{"formula": "ScPd", "sg": "Pm-3m", "xc": "GGA-PBEsol", "formation energy [eV/atom]": -0.9, "measured": "formation enthalpy = -178.6 kJ/mol (powder, direct synthesis calorimetry)"}
{"formula": "indium sulfide (InS)", "sg": "P63/mmc", "case": "starting model isostructural with NiAs", "xc": "r2SCAN+rVV10", "formation energy [eV/atom]": -0.6, "measured": "InS (Pnnm): formation enthalpy = -138.1 kJ/mol (298.15 K)"}
{"formula": "LiIrSc2", "sg": "Fm-3m", "xc": "SevenNet-0 (machine-learned potential)", "formation energy [eV/atom]": -0.7}
{"formula": "TaCu", "sg": "R-3m", "xc": "revPBE", "formation energy [eV/atom]": 0.3}
{"formula": "cubic HfO2", "xc": "LAK", "formation energy [eV/atom]": -3.9, "measured": "HfO2 (phase not stated): formation enthalpy = -271 kcal/mol (298 K)"}
{"formula": "LiLaNb2O7", "sg": "I-4m2", "xc": "AM05", "remark": "doubtful: it includes the strain energy of another functional's geometry", "formation energy [eV/atom]": -3.0}
{"formula": "NaZnSn intermetallic", "sg": "P63/mmc", "xc": "SevenNet-0 (machine-learned potential)", "remark": "doubtful: it relaxed to a cell whose proportions differ from the given one's by over 8%", "formation energy [eV/atom]": -0.1}
{"formula": "Hg2PCl", "sg": "R3m", "xc": "revPBE+D3(BJ)", "formation energy [eV/atom]": -0.1}
{"formula": "NaMg14Nb intermetallic", "sg": "P-6m2", "xc": "GGA-PBEsol", "formation energy [eV/atom]": 0.1}
{"formula": "Ge2S6ScTa", "sg": "Fm-3m", "xc": "GGA-PBEsol", "formation energy [eV/atom]": -0.4}
{"formula": "O5SbTa", "sg": "Cmmm", "xc": "GGA-PBE", "formation energy [eV/atom]": -1.9}
{"formula": "AsGaN4Sc2", "sg": "Pm", "xc": "LDA", "formation energy [eV/atom]": -1.1}
{"formula": "tin scandium selenide (SnSc2Se4)", "sg": "I-4m2", "xc": "r²SCAN", "formation energy [eV/atom]": -1.4}
{"formula": "niobium bromide (NbBr5)", "sg": "I4/m", "xc": "PET-MAD-S 1.6 (machine-learned potential)", "remark": "doubtful: it includes the strain energy of another functional's geometry", "formation energy [eV/atom]": -1.1, "measured": "NbBr5 (monoclinic): formation enthalpy = -556 kJ/mol (298 K)"}
{"formula": "lead cadmium selenide (PbCd5Se6)", "sg": "P3m1", "xc": "revPBE", "remark": "doubtful: it includes the strain energy of another functional's geometry", "formation energy [eV/atom]": -0.6}
{"formula": "cadmium mercury zinc telluride (CdHg2ZnTe4)", "sg": "Pmm2", "xc": "GGA-PBE", "formation energy [eV/atom]": -0.3}
{"formula": "cobalt silver boride (CoAgB2)", "sg": "Amm2", "xc": "GGA-PBEsol", "formation energy [eV/atom]": 0.3}
{"formula": "delta-NW", "xc": "r2SCAN+SOC", "formation energy [eV/atom]": -0.1, "measured": "formation enthalpy = -24.5 kJ/mol (δ, WC-type, 298 K)"}
{"formula": "yttrium scandium indium nitride (YSc2In2N5)", "sg": "Cmmm", "xc": "GGA-PBE", "formation energy [eV/atom]": -0.9}
{"formula": "Hf3Cu4Ge2", "sg": "P-62m", "xc": "LDA", "formation energy [eV/atom]": -0.5}
{"formula": "lithium chromium nickel oxide (Li4CrNi3O8)", "sg": "R-3m", "xc": "PBE+U", "formation energy [eV/atom]": -1.8}
{"formula": "Ba3Al2Sn2 intermetallic", "sg": "Immm", "xc": "PET-MAD-S 1.6 (machine-learned potential)", "formation energy [eV/atom]": -0.7}
{"formula": "calcium tin titanium oxide (CaSnTi2O6)", "sg": "P4/mmm", "xc": "MACE-MPA-0 (machine-learned potential)", "formation energy [eV/atom]": -2.8}
{"formula": "Pt2S7SeSn2", "sg": "P3m1", "xc": "LDA", "remark": "doubtful: it includes the strain energy of another functional's geometry", "formation energy [eV/atom]": -0.5}
{"formula": "BiO10Sb2Ta", "sg": "Amm2", "xc": "GGA-PBEsol", "formation energy [eV/atom]": -1.4}
{"formula": "Li2PtOsO6", "sg": "R-3", "xc": "revTPSS", "remark": "doubtful: it includes the strain energy of another functional's geometry", "formation energy [eV/atom]": -1.1}
{"formula": "C2SiTi", "sg": "R3m", "xc": "revTPSS", "remark": "doubtful: it includes the strain energy of another functional's geometry", "formation energy [eV/atom]": -0.1}
{"formula": "LuPdGa2", "sg": "Cmmm", "xc": "r²SCAN", "remark": "doubtful: it includes the strain energy of another functional's geometry", "formation energy [eV/atom]": -0.7}
{"formula": "lead aluminum titanium oxide (PbAl2TiO6)", "sg": "P-3m1", "xc": "GGA-PBE", "formation energy [eV/atom]": -2.4}
{"formula": "strontium mercury phosphide (Sr2HgP2)", "sg": "Ibam", "xc": "GGA-PBE", "formation energy [eV/atom]": -0.8}
{"formula": "SrIn2Al2 intermetallic", "sg": "Imm2", "xc": "PBE+SOC", "remark": "doubtful: it includes the strain energy of another functional's geometry", "formation energy [eV/atom]": -0.2}
{"formula": "RuCo2Cu intermetallic", "sg": "C2/m", "xc": "LDA", "remark": "not the ground state; doubtful: it includes the strain energy of another functional's geometry", "formation energy [eV/atom]": 0.2}